Simulation summary

Formula & Space group & System & Theory & Remark & Result & expt. \\
\hline
YAcO2S & #99 & - & r2SCAN meta-GGA & - & formation energy -3.42 eV per atom & - \\
Co2Pt7 & #69 & - & r2SCAN meta-GGA & - & site moments (Co) 2.32 μB & - \\
MnCo3C & #221 & - & r2SCAN meta-GGA & - & reflectance (450 nm) 51 %; reflectance (550 nm) 55 %; reflectance (633 nm) 51 %; reflectance (650 nm) 49 % & - \\
SrCaSn & #194 & - & r2SCAN meta-GGA & - & volume 33.3 Å³ per atom & SrCaSn (Pnma): volume = 35.12 Å³/atom (diffraction) \\
HgAs2 & C2/m & - & r2SCAN+rVV10 & - & shear modulus 16.4 GPa; Young's modulus 43.2 GPa; Poisson ratio 0.31; density 8.06 g/cm³; hydrostatic bulk modulus 31.4 GPa; universal anisotropy index 4.0 & - \\
ScRuRhAl & #47 & - & r2SCAN meta-GGA & - & states at the Fermi level per eV per atom of its element (Sc 3d) 0.22; states at the Fermi level per eV per atom of its element (Ru 4d) 0.43; states at the Fermi level per eV per atom of its element (Rh 4d) 0.37; states at the Fermi level per eV per atom of its element (Al 3p) 0.25 & - \\
GdCo3B2 & #191 & - & r2SCAN meta-GGA & - & resistivity times mean free path along worst axis 38.8 ×10⁻¹⁶ Ω m² & - \\
Y6Pt5Au & #65 & - & r2SCAN meta-GGA & - & absorption of a small sphere in water (400 to 700 nm) 28 μm²/μm³; absorption of a small sphere in water (700 to 1350 nm) 9.2 μm²/μm³ & - \\
BaCaAg2Au2 & #164 & - & r2SCAN meta-GGA & - & interband ε2 (3 eV) 4.2; interband ε2 (5 eV) 5.0 & - \\
HfNb3 & #63 & - & r2SCAN meta-GGA & - & colour CIELAB (L*) 78; colour CIELAB (a*) 6; colour CIELAB (b*) 5; colour CIELAB (C*) 8 & - \\
Ca5AgAu2 & #140 & - & r2SCAN meta-GGA & - & colour CIELAB (L*) 89; colour CIELAB (a*) -1; colour CIELAB (b*) 3; colour CIELAB (C*) 3 & - \\
PrOsPO & P4/nmm & - & r2SCAN meta-GGA & - & mean interband ε2 from 800 to 2500 nm 3.1 & - \\
Pd3SbP & P21/c & - & r2SCAN meta-GGA & - & resistivity times mean free path along worst axis 35.9 ×10⁻¹⁶ Ω m² & - \\
Ba2Pd5Sb4 & #69 & - & r2SCAN+rVV10 & - & formation energy -0.72 eV per atom & - \\
CoIrGaAl & #216 & - & r2SCAN meta-GGA & - & electrons per atom (filled shells, Ga 4p) 2.3; band centre from the Fermi level (filled shells, Ga 4p) -4.79 eV; electrons per atom (filled shells, Al 3p) 2.2; band centre from the Fermi level (filled shells, Al 3p) -4.80 eV & - \\
Zn2Ga3Al2 & #71 & - & r2SCAN meta-GGA & - & width of hyperbolic range 0.00 eV; mean interband ε2 from 800 to 2500 nm 85 & - \\
Y3RuPd2 & #123 & - & r2SCAN meta-GGA & - & formation energy -0.74 eV per atom & - \\
YPdPtAl & #186 & - & r2SCAN meta-GGA & - & shear modulus 44.5 GPa; Young's modulus 119 GPa; Poisson ratio 0.34; density 9.28 g/cm³; hydrostatic bulk modulus 124 GPa; universal anisotropy index 0.07 & - \\
Ca2BiSbO6 & #148 & - & r2SCAN meta-GGA & - & nearest neighbours (Sb–O) 2.00 Å; nearest neighbours (Ca–O) 2.31 Å; nearest neighbours (Bi–O) 2.35 Å & - \\
YAuSnSeS2 & Cmcm & - & r2SCAN+rVV10 & - & field gradient Vzz (Y) 5.44 ×10²¹ V/m²; field gradient's asymmetry (Y) 0.14; field gradient Vzz (Sn) 22.1 ×10²¹ V/m²; field gradient's asymmetry (Sn) 0.18; field gradient Vzz (Se) -16.3 ×10²¹ V/m²; field gradient's asymmetry (Se) 0.33 & - \\
La4Ni3Ru & Pmm2 & 99Ru Mössbauer spectrum & r2SCAN meta-GGA & - & isomer shift against Ru metal (Ru) 0.03 mm/s; quadrupole coupling (Ru) 0.20 mm/s; field gradient Vzz (Ru) 2.64 ×10²¹ V/m²; field gradient's asymmetry (Ru) 0.41 & - \\
SrCaPt4 & #216 & - & r2SCAN meta-GGA & metallic, and in good metals electrons carry most of the heat & bulk over shear modulus 2.37; longitudinal sound speed 4.09 km/s; transverse sound speed 2.12 km/s; mean sound speed 2.38 km/s; Debye temperature 264 K; minimum lattice thermal conductivity 0.64 W/(m K) & - \\
Sc2ZnN & #63 & - & r2SCAN meta-GGA & - & plasma frequency 2.88 eV; rms Fermi velocity 3.26 ×10⁵ m/s; resistivity times mean free path 21.1 ×10⁻¹⁶ Ω m²; lowest plasma frequency 1.35 eV; highest plasma frequency 4.28 eV; resistivity times mean free path along best axis 10.1 ×10⁻¹⁶ Ω m² & - \\
Sr2AgAl4Ge3 & P-4m2 & - & r2SCAN meta-GGA & - & absorption of a small sphere in water (400 to 700 nm) 14 μm²/μm³; absorption of a small sphere in water (700 to 1350 nm) 4.7 μm²/μm³ & - \\
TcC4H6S4 & #12 & - & r2SCAN + SOC & - & valence spin splitting 0.00 meV; valence spin splitting coefficient α 0.00 eV Å; conduction spin splitting 0.00 meV; conduction spin splitting coefficient α 0.00 eV Å & - \\
Ti2AuAl3 & #166 & - & r2SCAN meta-GGA & - & resistivity times mean free path along worst axis 15.0 ×10⁻¹⁶ Ω m²; spin polarisation of current -22 % & - \\
Cu12Sb4S13 tetrahedrite & - & - & r2SCAN meta-GGA & - & net spin moment (with spin-orbit coupling) 1.86 μB per formula unit & - \\
LiCd2(SeO3)2(OH) & #14 & - & r2SCAN meta-GGA & - & electron mass (at 7° from a) 0.91 m_e; electron mass (along b) 1.4 m_e; electron mass (at 7° from the normal to the ab plane) 2.6 m_e & - \\
pyrochlore Lu2Mn2O7 & - & - & r2SCAN+U shifted to the HSE06 gap & - & direct absorption at 589 nm 0.00 per μm; efficiency of an ideal solar cell 0.5 μm thick by direct absorption 6.3 % & - \\
ScAlB3 & Cmcm & - & r2SCAN meta-GGA & - & interband ε2 (0.5 eV) 19; interband ε2 (0.75 eV) 11; interband ε2 (1 eV) 15; interband ε2 (1.25 eV) 16; interband ε2 (1.5 eV) 12; interband ε2 (2 eV) 14 & - \\
Sr2FeNbO6 & #123 & - & r2SCAN+U & - & electron mass (in the ab plane) 1.1 m_e; electron mass (along c) 14 m_e & - \\
PbInBrF2 & #11 & - & r2SCAN+rVV10 shifted to the HSE06 gap & - & refractive index at 589 nm (at 18° from a) 2.19; refractive index at 589 nm (along b) 2.21; refractive index at 589 nm (at 34° from c) 2.25 & - \\